ZrOs (Pm-3m): calculated and measured properties

Lattice constant a. Calculations give 3.247 Å with PBEsol and 3.282 Å with PBE. In the lab it is 3.263 Å (diffraction).

Volume. Calculations give 17.46 Å³/atom with rSCAN, 17.21 Å³/atom with WC, 17.12 Å³/atom with PBEsol, 17.05 Å³/atom with AM05, 17.94 Å³/atom with RPBE, 17.52 Å³/atom with PET-MAD-S 1.6 (machine-learned potential), 16.78 Å³/atom with LDA, 17.53 Å³/atom with r²SCAN, 17.13 Å³/atom with PET-OMAD-S (machine-learned potential), 17.8 Å³/atom with MACE-MPA-0 (machine-learned potential), 17.71 Å³/atom with PET-OMat-S (machine-learned potential), 17.86 Å³/atom with SevenNet-0 (machine-learned potential), 17.88 Å³/atom with revPBE and 17.67 Å³/atom with PBE. Measurements give 17.37 Å³/atom (diffraction).

Band gap. Calculations give 0.00 eV with rev-vdW-DF2, 0.00 eV with LDA, 0.00 eV with WC, 0.00 eV with r2SCAN+rVV10, 0.00 eV with r²SCAN, 0.00 eV with AM05, 0.00 eV with SCAN, 0.00 eV with revTPSS, 0.00 eV with PBEsol, 0.00 eV with revPBE, 0.00 eV with rSCAN, 0.00 eV with PBE, 0.00 eV with vdW-DF-cx and 0.00 eV with RPBE. In the lab it is 0 eV (a metal, no gap).

Superconducting temperature. Calculations give 0 K with PBEsol with spin–orbit coupling and 0 K with r²SCAN. Measurements give 1.5 K.